Computed values

At the r²SCAN level, SrSnIrO6 (P-31c) shows an upper limit of the phonon spectrum of 704 cm⁻¹, a mean vibrational frequency of 354 cm⁻¹, a first-moment Debye temperature of 679 K, a largest gap in the phonon spectrum of 93 cm⁻¹, a zero-point energy of 65.8 meV atom⁻¹ and a c_V(298 K) of 0.346 J/g·K.

At the r2SCAN+rVV10 level, (HNO3)(XeF2) (Pnma, No. 62) shows an upper limit of the phonon spectrum of 3312 cm⁻¹, a mean vibrational frequency of 587 cm⁻¹, a first-moment Debye temperature of 1126 K, a largest gap in the phonon spectrum of 1541 cm⁻¹, a zero-point energy of 109.1 meV atom⁻¹ and a c_V(298 K) of 0.565 J/g·K.

At the r2SCAN+rVV10 level, Ca4BiSbO (I4mm, No. 107) shows an upper limit of the phonon spectrum of 419 cm⁻¹, a highest LO phonon frequency at Γ of 385 cm⁻¹, a mean vibrational frequency of 170 cm⁻¹, a first-moment Debye temperature of 325 K, a largest gap in the phonon spectrum of 0 cm⁻¹ and a zero-point energy of 31.5 meV atom⁻¹.

According to r²SCAN, YPdGa2 (Cmcm, No. 63) has an upper limit of the phonon spectrum of 237 cm⁻¹, a mean vibrational frequency of 140 cm⁻¹, a first-moment Debye temperature of 268 K, a largest gap in the phonon spectrum of 8 cm⁻¹, a zero-point energy of 26.0 meV atom⁻¹ and a c_V(298 K) of 0.286 J/g·K.

According to r²SCAN, TaO(AsO4) (P4/n, No. 85) has an upper limit of the phonon spectrum of 1027 cm⁻¹, a highest LO phonon frequency at Γ of 1023 cm⁻¹, a mean vibrational frequency of 416 cm⁻¹, a first-moment Debye temperature of 799 K, a largest gap in the phonon spectrum of 97 cm⁻¹ and a zero-point energy of 77.4 meV atom⁻¹.

According to r2SCAN+U, Ca2ZrMoO6 (P21/c, No. 14) has an upper limit of the phonon spectrum of 777 cm⁻¹, a mean vibrational frequency of 332 cm⁻¹, a first-moment Debye temperature of 636 K, a largest gap in the phonon spectrum of 86 cm⁻¹, a zero-point energy of 61.7 meV atom⁻¹ and a c_V(298 K) of 0.545 J/g·K.

According to r2SCAN+U, Ag2NiF5 (Pbam, No. 55) (remark: has imaginary modes; may be too low, without LO-TO splitting) has an upper limit of the phonon spectrum of 425 cm⁻¹.

At the r²SCAN level, MnPt5 (Cmmm, No. 65) shows an upper limit of the phonon spectrum of 223 cm⁻¹, a mean vibrational frequency of 133 cm⁻¹, a first-moment Debye temperature of 255 K, a largest gap in the phonon spectrum of 0 cm⁻¹, a zero-point energy of 24.7 meV atom⁻¹ and a c_V(298 K) of 0.140 J/g·K.

At the r2SCAN+rVV10 level, BaSrMgAsP (Cmc21) shows an upper limit of the phonon spectrum of 342 cm⁻¹, a highest LO phonon frequency at Γ of 342 cm⁻¹, a mean vibrational frequency of 157 cm⁻¹, a first-moment Debye temperature of 301 K, a largest gap in the phonon spectrum of 0 cm⁻¹ and a zero-point energy of 29.2 meV atom⁻¹.

At the r2SCAN+U level, NiFeTeO6 (P42nm, No. 102) (remark: may be too low, without LO-TO splitting) shows an upper limit of the phonon spectrum of 742 cm⁻¹.

According to r²SCAN, IrGe (Pnma, No. 62) has an upper limit of the phonon spectrum of 263 cm⁻¹, a mean vibrational frequency of 155 cm⁻¹, a first-moment Debye temperature of 298 K, a largest gap in the phonon spectrum of 0 cm⁻¹, a zero-point energy of 28.9 meV atom⁻¹ and a c_V(298 K) of 0.178 J/g·K. Measurements on it find a Debye temperature of 160 K (polycrystal, calorimetric, T^3 term of normal-state low-temperature heat capacity).

At the r2SCAN+rVV10 level, La2GeI2 (R-3m) shows an upper limit of the phonon spectrum of 194 cm⁻¹, a highest LO phonon frequency at Γ of 194 cm⁻¹, a mean vibrational frequency of 99 cm⁻¹, a first-moment Debye temperature of 190 K, a largest gap in the phonon spectrum of 0 cm⁻¹ and a zero-point energy of 18.4 meV atom⁻¹.

According to r²SCAN, sodium biselenate (P21/c, No. 14) has an upper limit of the phonon spectrum of 3169 cm⁻¹, a highest LO phonon frequency at Γ of 3169 cm⁻¹, a mean vibrational frequency of 557 cm⁻¹, a first-moment Debye temperature of 1069 K, a largest gap in the phonon spectrum of 1779 cm⁻¹ and a zero-point energy of 103.6 meV atom⁻¹.

According to r2SCAN+U, MgMnSi2O6 (C2/c) has an upper limit of the phonon spectrum of 1140 cm⁻¹, a highest LO phonon frequency at Γ of 1123 cm⁻¹, a mean vibrational frequency of 472 cm⁻¹, a first-moment Debye temperature of 905 K, a largest gap in the phonon spectrum of 128 cm⁻¹ and a zero-point energy of 87.7 meV atom⁻¹.

At the r²SCAN level, CdGeAsP (I212121, No. 24) shows an upper limit of the phonon spectrum of 367 cm⁻¹, a highest LO phonon frequency at Γ of 367 cm⁻¹, a mean vibrational frequency of 188 cm⁻¹, a first-moment Debye temperature of 361 K, a largest gap in the phonon spectrum of 27 cm⁻¹ and a zero-point energy of 35.0 meV atom⁻¹.

At the r²SCAN level, Li4SrCaSi2O8 (Pbcm, No. 57) shows an upper limit of the phonon spectrum of 1002 cm⁻¹, a highest LO phonon frequency at Γ of 1002 cm⁻¹, a mean vibrational frequency of 443 cm⁻¹, a first-moment Debye temperature of 850 K, a largest gap in the phonon spectrum of 188 cm⁻¹ and a zero-point energy of 82.4 meV atom⁻¹.

At the r²SCAN level, pyrite-type platinum dinitride shows an upper limit of the phonon spectrum of 970 cm⁻¹, a mean vibrational frequency of 541 cm⁻¹, a first-moment Debye temperature of 1037 K, a largest gap in the phonon spectrum of 206 cm⁻¹, a zero-point energy of 100.5 meV atom⁻¹ and a c_V(298 K) of 0.197 J/g·K.

At the r²SCAN level, Sm4N2S3 (C2/m, No. 12) shows an upper limit of the phonon spectrum of 671 cm⁻¹, a highest LO phonon frequency at Γ of 671 cm⁻¹, a mean vibrational frequency of 233 cm⁻¹, a first-moment Debye temperature of 448 K, a largest gap in the phonon spectrum of 46 cm⁻¹ and a zero-point energy of 43.4 meV atom⁻¹.

According to r2SCAN+rVV10, C4H6O6Zn (P21/c, No. 14) has an upper limit of the phonon spectrum of 3219 cm⁻¹, a highest LO phonon frequency at Γ of 3218 cm⁻¹, a mean vibrational frequency of 979 cm⁻¹, a first-moment Debye temperature of 1878 K, a largest gap in the phonon spectrum of 1195 cm⁻¹ and a zero-point energy of 182.1 meV atom⁻¹.

At the r²SCAN level, A15 Mo3Al (Pm-3n, No. 223) shows an upper limit of the phonon spectrum of 359 cm⁻¹, a mean vibrational frequency of 232 cm⁻¹, a first-moment Debye temperature of 445 K, a largest gap in the phonon spectrum of 55 cm⁻¹, a zero-point energy of 43.1 meV atom⁻¹ and a c_V(298 K) of 0.283 J/g·K.

At the r²SCAN level, HfZrRh2Sb2 (R3m) shows an upper limit of the phonon spectrum of 243 cm⁻¹, a highest LO phonon frequency at Γ of 243 cm⁻¹, a mean vibrational frequency of 159 cm⁻¹, a first-moment Debye temperature of 305 K, a largest gap in the phonon spectrum of 0 cm⁻¹ and a zero-point energy of 29.5 meV atom⁻¹.

At the r2SCAN+rVV10 level, Cu2CdSnTe2Se2 (Fmm2, No. 42) (remark: may be too low, without LO-TO splitting) shows an upper limit of the phonon spectrum of 218 cm⁻¹.

According to r²SCAN, Ca2HfO4 (Pbam) has an upper limit of the phonon spectrum of 665 cm⁻¹, a mean vibrational frequency of 327 cm⁻¹, a first-moment Debye temperature of 628 K, a largest gap in the phonon spectrum of 0 cm⁻¹, a zero-point energy of 60.9 meV atom⁻¹ and a c_V(298 K) of 0.432 J/g·K.

According to r2SCAN+rVV10, arsenic oxide trifluoride (P1, No. 1) has an upper limit of the phonon spectrum of 946 cm⁻¹, a highest LO phonon frequency at Γ of 941 cm⁻¹, a mean vibrational frequency of 382 cm⁻¹, a first-moment Debye temperature of 733 K, a largest gap in the phonon spectrum of 75 cm⁻¹ and a zero-point energy of 71.0 meV atom⁻¹.

At the r2SCAN+rVV10 level, AgInSiSe4 (I-4) shows an upper limit of the phonon spectrum of 433 cm⁻¹, a highest LO phonon frequency at Γ of 433 cm⁻¹, a mean vibrational frequency of 165 cm⁻¹, a first-moment Debye temperature of 317 K, a largest gap in the phonon spectrum of 169 cm⁻¹ and a zero-point energy of 30.7 meV atom⁻¹.

At the r²SCAN level, HoCoGe (Pnma) shows an upper limit of the phonon spectrum of 225 cm⁻¹, a mean vibrational frequency of 149 cm⁻¹, a first-moment Debye temperature of 285 K, a largest gap in the phonon spectrum of 0 cm⁻¹, a zero-point energy of 27.6 meV atom⁻¹ and a c_V(298 K) of 0.241 J/g·K.

At the r2SCAN+U level, spinel CoCr2O4 (Fd-3m) shows an upper limit of the phonon spectrum of 694 cm⁻¹, a mean vibrational frequency of 407 cm⁻¹, a first-moment Debye temperature of 780 K, a largest gap in the phonon spectrum of 10 cm⁻¹, a zero-point energy of 75.6 meV atom⁻¹ and a c_V(298 K) of 0.554 J/g·K.

At the r2SCAN+U level, NiPd3O6 (Cmmm, No. 65) (remark: has imaginary modes; may be too low, without LO-TO splitting) shows an upper limit of the phonon spectrum of 759 cm⁻¹.

At the r²SCAN level, strontium vanadate fluorapatite (Sr5V3O12F) shows an upper limit of the phonon spectrum of 916 cm⁻¹, a highest LO phonon frequency at Γ of 916 cm⁻¹, a mean vibrational frequency of 341 cm⁻¹, a first-moment Debye temperature of 654 K, a largest gap in the phonon spectrum of 362 cm⁻¹ and a zero-point energy of 63.4 meV atom⁻¹.

At the r²SCAN level, superfluorous phase B (Mg10Si3O14F4) shows an upper limit of the phonon spectrum of 1016 cm⁻¹, a highest LO phonon frequency at Γ of 1005 cm⁻¹, a mean vibrational frequency of 438 cm⁻¹, a first-moment Debye temperature of 840 K, a largest gap in the phonon spectrum of 49 cm⁻¹ and a zero-point energy of 81.4 meV atom⁻¹.

According to r2SCAN+rVV10, YInS3 (P21/m, No. 11) has an upper limit of the phonon spectrum of 409 cm⁻¹, a highest LO phonon frequency at Γ of 409 cm⁻¹, a mean vibrational frequency of 190 cm⁻¹, a first-moment Debye temperature of 365 K, a largest gap in the phonon spectrum of 0 cm⁻¹ and a zero-point energy of 35.4 meV atom⁻¹.

According to r²SCAN, palladium(II) hexafluoropalladate(IV) (P321, No. 150) (remark: may be too low, without LO-TO splitting) has an upper limit of the phonon spectrum of 571 cm⁻¹.